First-principles data

## CaPtCdSn (Amm2, No. 38), -3% biaxial strain in the (010) plane
MACE-MPA-0 (machine-learned potential) results
V/N: 22.1 Å³ per atom

## Nb3Si (Pm-3m)
DFT-PBE results
V/N: 16.8 Å³ per atom
observed: volume 18.79 Å³/atom (diffraction)

## B2 NiAl (Pm-3m, No. 221), -0.8% biaxial strain in the (111) plane
DFT-PBEsol results
cell length a: 2.852 angstrom
D$_{calc}$: 6.135 g/cc
average distance from each atom to its closest neighbor: 2.463 angstrom
shortest Al nearest-neighbour distance: 2.463 angstrom
longest Al bond length in the first coordination shell: 2.490 angstrom
perpendicular strain ε$_{⊥}$ along the (111) normal: 0.439 %
observed: unstrained NiAl (B2, Pm-3m): a = 2.88 Å (kappa-iii precipitate in cast nickel-aluminium bronze); unstrained NiAl (Pm-3m): density 5.9 g/cm³ (298 K)

## WSe3 (Pm-3m)
DFT-PBE results
remark: doubtful
avg. Fermi velocity v$_{F}$: 5.441 10⁵ m/s

## GeSb$_{2}$Te$_{4}$ (R3m, No. 160), -3% uniaxial strain along [1-100]
rev-vdW-DF2 results
cell length a: 4.193 angstrom
unit-cell parameter c: 41.74 angstrom
D$_{calc}$: 6.355 g/cc
average distance from each atom to its closest neighbor: 2.965 angstrom
shortest Te nearest-neighbour distance: 2.812 angstrom
longest Te bond length in the first coordination shell: 3.246 angstrom
observed: unstrained GeSb2Te4 (stable, layered, R-3m): density 6.467 g/cm³ (calculated from lattice parameters)

## TaVCN (P4/mmm, No. 123)
DFT (LDA) results
DOS near E$_{F}$ (about ±0.2 eV): 0.533 states/eV per atom
avg. Fermi velocity v$_{F}$: 5.349 10⁵ m/s

## Hf$_{2}$VN$_{3}$ (I4/mmm, No. 139)
DFT-PBEsol results
formation energy from the elements: -1.67 eV/atom

## K$_{2}$CuBiCl$_{6}$ (Fm-3m, No. 225)
DFT-PBE results
conduction-band effective mass: 0.38 m₀

## GaAlNSb (P3m1, No. 156)
DFT (LDA) results
DOS near E$_{F}$ (about ±0.2 eV): 0.359 states/eV per atom

## wurtzite GaN (P6$_{3}$mc, No. 186), +3% biaxial strain in the (11-20) plane, other dimensions held
MACE-MPA-0+D3(BJ) (machine-learned potential) results
total energy per atom referenced to zero strain: 24.48 meV atom⁻¹
average in-plane normal stress (+ tensile, − compressive): 10.88 GPa

## W$_{3}$S$_{4}$Se$_{2}$, ultrathin sheet
DFT-PBEsol results
remark: doubtful
electron affinity χ: 3.40 eV

## fcc Pt
optB88-vdW results
incompressibility: 247 GPa
observed: bulk modulus 278.3 GPa (298 K, isothermal)

## Au$_{4}$Ge$_{3}$ (R-3m, No. 166)
PBE+D3 results
remark: doubtful: it relaxed to a cell whose proportions differ from the given one's by over 8%
formation energy from the elements: 0.10 eV/atom

## ordered W$_{0.5}$Mo$_{0.5}$N (Pnnm, No. 58), -0.8% biaxial strain in the (001) plane
PET-OMat-S (machine-learned potential) results
V/N: 10.0 Å³ per atom

## cassiterite (SnO$_{2}$), +1% biaxial strain in the (001) plane
DFT-PBE results
V/N: 12.8 Å³ per atom
observed: unstrained SnO2 (P42/mnm): volume 11.92 Å³/atom (diffraction)

## AgPbN (P6$_{3}$mc, No. 186)
DFT-PBE results
V/N: 18.5 Å³ per atom

## SnSi3O8 (R3m)
DFT-PBEsol results
remark: doubtful
theoretical band gap: 3.26 eV

## CoCuAl$_{5}$ (Cm, No. 8), +0.5% biaxial strain in the (010) plane
DFT-PBEsol results
V/N: 14.1 Å³ per atom

## TaWC (P3m1, No. 156)
SevenNet-l3i5 (machine-learned potential) results
incompressibility: 220 GPa

## 2H-MoTe$_{2}$, +3.6% uniaxial strain along [1-100]
rVV10 results
V/N: 27.1 Å³ per atom
observed: unstrained MoTe2 (P63/mmc): volume 24.96 Å³/atom (diffraction)

## ordered In$_{0.25}$Ga$_{0.75}$Te (P3m1, No. 156)
PBE+D3(BJ) results
cell length a: 4.133 angstrom
unit-cell parameter c: 16.78 angstrom
D$_{calc}$: 5.580 g/cc
average distance from each atom to its closest neighbor: 2.627 angstrom
shortest Te nearest-neighbour distance: 2.696 angstrom
longest Te bond length in the first coordination shell: 2.812 angstrom

## BaSrCr$_{2}$O$_{6}$ (Fm-3m, No. 225)
PET-OMat-S (machine-learned potential) results
remark: not the ground state; without LO-TO splitting
ω$_{max}$(Γ): 662 1/cm

## MnNiAs2S6 (C2)
DFT (LDA) results
remark: doubtful: it includes the strain energy of another functional's geometry
formation energy from the elements: -0.31 eV/atom

## SrMn$_{2}$SbBi (P3m1, No. 156)
DFT (LDA) results
D$_{calc}$: 6.957 g/cc
average distance from each atom to its closest neighbor: 2.696 angstrom
cell length a: 4.329 angstrom
unit-cell parameter c: 7.769 angstrom
average Sr-site bond length (6 nearest neighbors): 3.265 angstrom